Computed values

r2SCAN+SOC run on Pt2PbSi2 in P6_3/mmc finished: ΔEf = -0.42 eV per atom
DFT (LDA) run on Li2TlGaSe4 in Aem2 finished: calculated E_gap = 0.74 eV
DFT-PBEsol run on SrTlO6Br in P312 (remark: doubtful: two programs disagree under PBEsol) finished: ΔEf = -0.76 eV per atom
r2SCAN+D3(BJ) run on 1T-titanium diselenide, uniaxial strain ε = -1.5% along [1-100] finished: atomic volume = 21.6 Å^3/atom; vs expt.: unstrained TiSe2 (P-3m1): volume = 21.60 Å³/atom (diffraction)
DFT-r2SCAN run on Al7P2AsSb4 in R3m finished: hole effective mass (harmonic mean over directions) = 0.269 mₑ
EAM (force field) run on L12 FePd3 in Pm-3m finished: atomic volume = 14.0 Å^3/atom
DFT-HSE06 run on CdZnGeO4 in P2/m finished: calculated Eg (direct) = 2.633 eV, median optical transition energy = 10.76 eV
HSE12s run on CrSn12 in Im-3 (remark: doubtful) finished: atomic volume = 26.4 Å^3/atom
DFT (LDA) run on Ba2InO4 in I4/mmm (remark: doubtful: it includes the strain energy of another functional's geometry) finished: ΔEf = -2.41 eV per atom
DFT-r2SCAN run on Be2Cd3Se3Te2 in R3m finished: ΔEf = -0.60 eV per atom
PBEsol+DMFT run on FeCo7 in Fm-3m finished: largest paramagnetic-state d-shell local moment at long times = 1.933 μ_B, maximum short-time (τ = 0) d-shell moment = 2.431 μ_B
SCAN+rVV10 run on LiAlC4N4 in P-43m (remark: doubtful) finished: hole effective mass (harmonic mean over directions) = 7.578 mₑ